{"compound": "LaPdSi", "space_group": "P-6m2", "method": "HISS+SOC", "incompressibility [GPa]": 98}
{"compound": "Ba3CdN2O", "space_group": "P4/mmm", "method": "DFT (LDA)", "cell volume per atom [Å³ per atom]": 22.0}
{"compound": "Fe4Pd6ZnAg", "space_group": "I4/mmm", "method": "SevenNet-0 (machine-learned potential)", "incompressibility [GPa]": 165}
{"compound": "Ga2TeSe", "space_group": "R3m", "system": "-1.5% biaxial strain parallel to (0001)", "method": "optB88-vdW", "calculated lowest direct bandgap [eV]": 0.402, "experimental value": "GaTe0.5Se0.5 (alloy, monoclinic, C2/m): band gap 1.8 eV (nanostructure, photoluminescence)"}
{"compound": "LuIrCoIn", "space_group": "F-43m", "method": "DFT (r2SCAN)", "density of states within about 0.2 eV of the Fermi energy [states/eV per atom]": 0.408, "Fermi-surface average of vF [10⁵ m/s]": 2.881}
{"compound": "InGaSSe2", "space_group": "Cc", "system": "-1% biaxial strain in the (010) plane", "method": "DFT (r2SCAN)", "a-axis lattice constant [Å]": 6.840, "b lattice parameter [Å]": 11.89, "c [Å]": 6.822, "theoretical density [g/cc]": 4.763, "average nearest-neighbor distance [Å]": 2.343, "minimum distance from Ga to its nearest neighbors [Å]": 2.210}
{"compound": "h-MgO", "space_group": "P63/mmc", "system": "-0.75% biaxial strain parallel to (11-20)", "method": "rigid-ion Morse (force field)", "strain energy [meV per atom]": 0.554, "mean in-plane normal stress in the tension-positive convention [GPa]": -1.044}
{"compound": "ScSe", "space_group": "P63/mmc", "method": "DFT (r2SCAN)", "ρab (phonon-limited, 300 K) [uOhm cm]": 52.30, "c-axis resistivity due to electron-phonon scattering at 300 K [uOhm cm]": 126.5, "electron-phonon coupling constant λ": 0.328, "electron mean free path at 300 K [nm]": 5.144}